First-principles data

With r²SCAN, we obtain for Sc2GeTe4 (C2/m) a calculated density of 5.31 g/cm3, a signed distance to the hull of all other phases (positive above) of 53 meV atom⁻¹ and a cohesion energy of 4.00 eV atom⁻¹.

With r²SCAN+U, we obtain for CrRbF6 (R-3) a calculated density of 3.49 g/cm3 and a signed distance to the hull of all other phases (positive above) of -53 meV atom⁻¹.

With PET-MAD, on structures that it relaxed and DFT didn't, we obtain for CuAu-I ordered In0.5Ga0.5As (112) (remark: on (112), O next to Ga, H to As) a dissociative adsorption barrier of gas-phase H2O (MLIP, on MLIP-relaxed structures) of 0.07 eV, an activation energy for H2O* dissociation (ML potential energies and geometries) of 0.79 eV, an ETS for H2O dissociation (relaxed and evaluated with an ML potential) of 0.07 eV and an E_ads(dissociated H2O, adjacent fragments, MLIP//MLIP) of -0.43 eV.

With HSE06+D3, we obtain for BN (P63/mmc) a theoretical smallest direct gap of 5.51 eV, a calculated density of 2.17 g/cm3 and a signed distance to the hull of all other phases (positive above) of 41 meV atom⁻¹. When BN (P63/mmc) is measured, the density is 2.29 g/cm³ (hexagonal, specific gravity, displacement). When BN (hexagonal (layered), P63/mmc) is measured, the smallest direct gap is 6.42 eV (film, 300 K, photocurrent excitation spectroscopy).

With RPBE, we obtain for Sn3SrTe4 (01-111) (R-3m) a ΔE_H (RPBE) of 1.08 eV.

With r²SCAN, we obtain for the (10-12) surface of YFe3 (P63/mmc) a surface energy γ of 1.77 J/m^2.

With r²SCAN, we obtain for Mn2CoSn (Imm2) a heat of formation of -0.03 eV atom⁻¹.

With r²SCAN+rVV10, we obtain for Ni2InSbO6 (R3) a calculated density of 6.83 g/cm3, a signed distance to the hull of all other phases (positive above) of 6 meV atom⁻¹ and a cohesion energy of 4.79 eV atom⁻¹.

Calculations on the (111) surface of ScCo2GeC (Cmcm) (no spin) with r²SCAN yield a surface energy γ of 2.05 J/m^2.

Calculations on Nb2SeF14 (P21/c) with r²SCAN+rVV10 yield a heat of formation of -2.92 eV atom⁻¹.

Calculations on KSCN (112) (Pbcm) with r²SCAN+rVV10 yield a VBM depth below vacuum of 5.58 eV.

Calculations on orthorhombic perovskite CrCaO3 with r²SCAN+U yield an average volume per atom of 10.5 Å³ per atom.

With r²SCAN, we obtain for V2Ba3O8 (R-3m) a calculated density of 5.16 g/cm3, a signed distance to the hull of all other phases (positive above) of -141 meV atom⁻¹ and a cohesion energy of 6.08 eV atom⁻¹. As measured, it has a density of 5.14 g/cm³.

Calculations on Ti4Mg2O9 (P-3c1) with r²SCAN yield an average volume per atom of 10.2 Å³ per atom.

With G0W0@r²SCAN, we obtain for Cd2Sb3Br (C2/c) a theoretical G₀W₀ gap of 1.44 eV.

With r²SCAN, we obtain for RhOs3 (P-6m2) an average volume per atom of 14.0 Å³ per atom.